DFT results

orthorhombic Au₂Ca₄P₄PdPt (space group Imm2)
functional: BLYP
remark: doubtful: it includes the strain energy of another functional's geometry
formation energy: -1.01 eV per atom

cubic C₄Nb₃Ti (space group Pm-3m), constrained to the Nb₃CrC₄ lattice
functional: DFT-LDA
N(E) within ~0.2 eV of EF: 0.318 states/eV per atom

NbNiGe (space group P4/nmm)
functional: GGA-PBEsol
frequency of the lowest Γ-point optical mode (negative values denote imaginary frequencies): 104.9 cm⁻¹
phonon-limited basal-plane resistivity at 300 K: 48.06 μΩ-cm
phonon-limited resistivity along the c axis at 300 K: 18.15 μΩ-cm
λe-ph: 0.338
electron mean free path at 300 K: 4.229 nm

fcc Ca
functional: DFT-LDA
N(E) within ~0.2 eV of EF: 1.192 states/eV per atom
Fermi-surface average of vF: 2.958 10⁵ m/s
intraband plasma frequency ωp (isotropic average): 3.060 eV
ρ × λ (directional average): 13.48 10⁻¹⁶ Ω m²

Pb2Si3Ge3 (space group Cm)
functional: GGA-PBEsol
Hill shear modulus: 31.04 GPa
VRH Young's modulus: 78.78 GPa
highest Γ-point phonon frequency of the simulation cell: 386.0 cm⁻¹
mixing energy relative to PbSi₃ and PbGe₃ in the C2/m structure: 14.17 meV per atom
Poisson's ratio (Voigt–Reuss–Hill average): 0.269
longitudinal wave velocity of the polycrystalline aggregate: 4.101 km/s

rhombohedral Al₂N (space group R-3m)
functional: r²SCAN+D3(BJ)
crystal density: 3.507 g cm⁻³
avg. NN distance rNN: 2.037 Å
a-axis length: 2.872 Å
cell length c: 27.02 Å
average nearest-neighbor distance at the 3-coordinate Al site: 2.037 Å

orthorhombic C₂SiV (space group Pmn2₁)
functional: MACE-MPA-0 (machine-learned potential)
frequency of the lowest Γ-point optical mode (negative values denote imaginary frequencies): 139.1 cm⁻¹

tetragonal AlInMgSe₄ (space group I-4), +0.5% isotropic strain within the (110) plane
functional: r²SCAN
frequency of the lowest Γ-point optical mode (negative values denote imaginary frequencies): 70.63 cm⁻¹
average electronic part of the relative permittivity: 5.308
directionally averaged long-wavelength refractive index: 2.304

trigonal Ag₂CaSe₂ (space group P-3m1)
functional: PET-MAD-S 1.6 (machine-learned potential)
cell volume per atom: 23.3 Å3/atom

La2Ru4SiGe3N2 (space group Amm2)
functional: PET-OMat-S (machine-learned potential)
remark: doubtful: the cell and its end members may not have kept one structure
mixing energy relative to LaRu₂Si₂N and LaRu₂Ge₂N in the I4/mmm structure: 2.800 meV per atom

monoclinic ordered Ga₀.₂₅Al₀.₇₅N (space group Cm)
functional: ωB97X
computed Eg (direct): 10.10 eV
experiment: Ga0.25Al0.75N (alloy, wurtzite, P63mc): band gap = 5.25 eV (film, 300 K, deep-UV photoluminescence)

monoclinic H₄Sn (space group C2/c), under an applied pressure of 3 GPa
functional: HSE06+D3
cell volume per atom: 11.6 Å3/atom

orthorhombic InS (space group Pnnm)
functional: r²SCAN
a-axis length: 4.701 Å
unit-cell parameter b: 10.67 Å
cell length c: 3.964 Å
crystal density: 4.908 g cm⁻³
avg. NN distance rNN: 2.525 Å
experiment: a = 4.443, b = 10.642, c = 3.94 Å (diffraction, on the paper's own axes), density = 5.18 g/cm³

rhombohedral PtRu₃Sc₂ (space group R-3m)
functional: GGA-PBEsol
N(E) within ~0.2 eV of EF: 0.730 states/eV per atom
Hill shear modulus: 79.77 GPa
VRH Young's modulus: 212.1 GPa
elastic stiffness c11: 320.6 GPa
elastic stiffness c12: 191.7 GPa
elastic stiffness c13: 124.9 GPa

monoclinic Ag₂Se₃Si (space group P2₁/c)
functional: r²SCAN
hole eff. mass (directional harmonic avg.): 1.060 m_0
Hill shear modulus: 13.83 GPa
VRH Young's modulus: 36.78 GPa
Poisson's ratio (Voigt–Reuss–Hill average): 0.329
longitudinal wave velocity of the polycrystalline aggregate: 3.157 km/s

monoclinic S₂Se₄Sn₂Zr (space group C2/m), under an applied pressure of 2 GPa
functional: PET-OMAD-S+D3(BJ) (machine-learned potential)
remark: without LO-TO splitting
maximum zone-center phonon frequency (no LO-TO splitting): 312 cm⁻¹